DFT results

| formula | symmetry | case | method | remark | result | observed |
|---|---|---|---|---|---|---|
| chalcopyrite zinc germanium arsenide | I-42d | at 2 GPa | PET-MAD-S 1.6+D3(BJ) (machine-learned potential) | - | volume per atom 22 Å³/atom | ZnGeAs2 (I-42d) at ambient pressure: volume 22.40 Å³/atom (diffraction) |
| CuBC4N4 (copper(I) tetracyanoborate) | P-43m | -3% uniaxial strain along [001] | r²SCAN | without LO-TO splitting | maximum zone-center phonon frequency (no LO-TO splitting) 2316 1/cm | - |
| ilmenite-type zinc metastannate | R-3 | - | r²SCAN | without LO-TO splitting | maximum zone-center phonon frequency (no LO-TO splitting) 633 1/cm | - |
| W2Al | P-3m1 | - | r2SCAN+rVV10 | - | volume per atom 15 Å³/atom | - |
| chalcopyrite GeSb2Zn | - | - | PET-OMAD-S+D3(BJ) (machine-learned potential) | without LO-TO splitting | maximum zone-center phonon frequency (no LO-TO splitting) 231 1/cm | - |
| YB2C2 | P4/mbm | - | GGA-PBEsol | - | resistivity ρ at 300 K 15 μΩ cm | - |
| VTa2W3 | P4/mmm | - | GGA-PBEsol | - | density of states N(E) averaged over approximately EF ± 0.2 eV 0.778 states/eV per atom; isotropic shear modulus μ (Hill approximation) 73.08 GPa; modulus of elasticity (Hill average) 200.6 GPa; second-order elastic constant C11 387.3 GPa; second-order elastic constant C12 196.8 GPa; second-order elastic constant C13 199.6 GPa | - |
| Pd3SeTe | R3 | - | r²SCAN | - | calculated bandgap 0.0 eV | - |
| In4P3Sb | R3m | - | PET-OMat-S (machine-learned potential) | - | lowest optical phonon frequency at Γ (imaginary shown as negative) 18.70 1/cm; isotropic average of the lattice thermal conductivity tensor at room temperature 7.600 W m⁻¹ K⁻¹; basal-plane (⊥ c) lattice thermal conductivity at room temperature 9.167 W m⁻¹ K⁻¹; κL,c(300 K) 4.464 W m⁻¹ K⁻¹; average lattice thermal conductivity of the isotopically pure crystal at room temperature 7.623 W m⁻¹ K⁻¹ | - |
| IrTi7 | Pm-3 | - | PET-MAD-S 1.6 (machine-learned potential) | doubtful: the cell is unstable against strain in DFT | isotropic shear modulus μ (Hill approximation) 7.09 GPa; modulus of elasticity (Hill average) 20.88 GPa; second-order elastic constant C11 164.8 GPa; second-order elastic constant C12 105.6 GPa; second-order elastic constant C44 1.05 GPa; ν_VRH 0.472 | - |
| GeSe2 | R-3m | - | rVV10 | - | volume per atom 23 Å³/atom | - |
| BeMn3Se4 | R3m | - | r²SCAN | not the ground state | volume per atom 24 Å³/atom | - |